r2SCAN+D3(BJ) run on LaMgGa2Al [I-4m2, no. 119] finished: average volume per atom = 21.0 Å³/atom
HSE run on CdY2Ag [P4/mmm, no. 123], (001) plane strained biaxially by +1.2% finished: average volume per atom = 25.7 Å³/atom
revPBE0 run on Sr3GeO [Imma, no. 74] finished: average volume per atom = 26.2 Å³/atom; vs lab value: Sr3GeO (Pnma): volume 25.73 Å³/atom (diffraction)
GGA-PBEsol run on Y2GaSb4 [P-4m2, no. 115] finished: average volume per atom = 26.1 Å³/atom
r2SCAN+rVV10 run on PbMgSSe [P63mc, no. 186], under 1 GPa pressure finished: average volume per atom = 26.4 Å³/atom
HSE run on ordered Hf0.5Zr0.5Ag [P4mm, no. 99] finished: average volume per atom = 19.9 Å³/atom
GGA-PBEsol run on BaMg2Zn2 [Cmmm] finished: average volume per atom = 25.2 Å³/atom
PBEsol+D3(BJ) run on B4PAs2Sb [Pmm2, no. 25], (100) plane strained biaxially by -0.5% finished: average volume per atom = 13.6 Å³/atom